First-principles data

| compound | space group | system | experimental value | functional | remark | result |
|---|---|---|---|---|---|---|
| Fe2AlSi2 | P-3m1 | - | - | PBEsol | - | C33 458.7 GPa; C44 58.21 GPa; Poisson's ratio from the Hill-averaged bulk and shear moduli 0.298; aggregate compressional wave velocity V_P 7.676 km/s; transverse sound velocity v_t of the polycrystalline aggregate 4.120 km/s; elastic Debye temperature θ_D 594.8 K |
| CaY₂Cu | P4/mmm, #123 | - | - | vdW-DF2 | - | mean density of states in a window of roughly ±0.2 eV centred on E_F 1.471 states/eV per atom; Fermi velocity averaged over the Fermi surface 1.988 10⁵ m/s |
| InAl₃Sb₂As₂ | Cm, #8 | - | - | PBEsol | - | volume 27.1 Å^3/atom |
| Zn₂Si₂P₂SbAs | C2, #5 | - | - | r2SCAN-L | - | volume 21.5 Å^3/atom |
| KRbNa₂ZrTe₄ | P2, #3 | - | - | SG4 | - | electron band mass 1.11 m₀ |
| γ-H4NBr | P4/nmm | - | volume 11.70 Å³/atom (diffraction) | PET-OMAD-S+D3(BJ) (machine-learned potential) | - | volume 10.3 Å^3/atom |
| CuScSiTe4 | I-4 | - | - | LDA | - | electron band mass 0.88 m₀ |
| CaCdC₂N₄ | R3̄m, #166 | 1 + 1 superlattice | - | PET-OMAD-S (machine-learned potential) | - | modulus of rigidity (Hill average) 19.24 GPa; VRH Young's modulus 53.54 GPa; C11 104.3 GPa; C12 48.81 GPa; C13 65.50 GPa; C33 224.0 GPa |
| Mo2NbIr | P42/mmc | - | - | r2SCAN+SOC | - | volume 15.9 Å^3/atom |
| LiCu₂P₂ | I4/mmm, #139 | - | - | PBEsol | - | E_f -0.36 eV per atom |
| In5Ga3P8 | R3m | - | - | r²SCAN | - | computed minimum direct energy gap 1.020 eV |
| Zr₅RuAl₄ | P4/mmm, #123 | - | - | r²SCAN | - | E_f -0.48 eV per atom |
| bismuth selenobromide | P6₃mc, #186 | +2.25% biaxial strain in the (0001) plane | BiSeBr (Pnma): highest zone-centre phonon 180 cm⁻¹ (film, Raman) | HSE06+D3 | without LO-TO splitting | maximum zone-center phonon frequency (no LO-TO splitting) 182 cm^-1 |
| HfZrMo₄ | F4̄3m, #216 | - | - | PBEsol+SOC | - | mean density of states in a window of roughly ±0.2 eV centred on E_F 0.553 states/eV per atom |
| Ni₄GaAlSn₂ | Pmmm, #47 | - | - | MACE-MPA-0 (machine-learned potential) | - | bulk modulus K 126 GPa |
| Ta₂VMoC₄ | R3m, #160 | - | - | r²SCAN | - | E_f -0.47 eV per atom |
| Ba₂Au₂Zn | Immm, #71 | - | - | r2SCAN+D3(BJ)-ATM | - | volume 29.3 Å^3/atom |
| SnGe5Si2 | Cmm2 | +3% biaxial strain in the (001) plane | - | PET-OMat-S (machine-learned potential) | - | volume 25.2 Å^3/atom |
| Mo₂Ru₂CN | Pm, #6 | - | - | vdW-DF2 | - | computed energy gap 0.00 eV |
| FrBiBr6 | R-3 | - | - | PET-MAD-S 1.6 (machine-learned potential) | - | modulus of rigidity (Hill average) 5.61 GPa; VRH Young's modulus 15.06 GPa; C11 23.44 GPa; C12 10.43 GPa; C13 11.75 GPa; C33 30.10 GPa |
| GaAl₃Sb₃As | Pmm2, #25 | +1.5% biaxial strain in the (100) plane, other dimensions held | - | HSE06 | - | average distance from each atom to its closest neighbor 2.597 Å; shortest As–X distance (X in the first shell) 2.512 Å; d_max from As to its first coordination shell 2.560 Å |
| Fr2K3I2Br3 | C2/m | - | - | r²SCAN | - | computed minimum direct energy gap 4.248 eV |
| ZrVO₄ | Pc, #7 | - | - | r²SCAN | - | E_f -3.15 eV per atom |
| Sb₂SSeTe | P2₁/m, #11 | +1% biaxial strain in the (010) plane | - | evGW@r2SCAN | - | computed minimum direct energy gap 0.654 eV |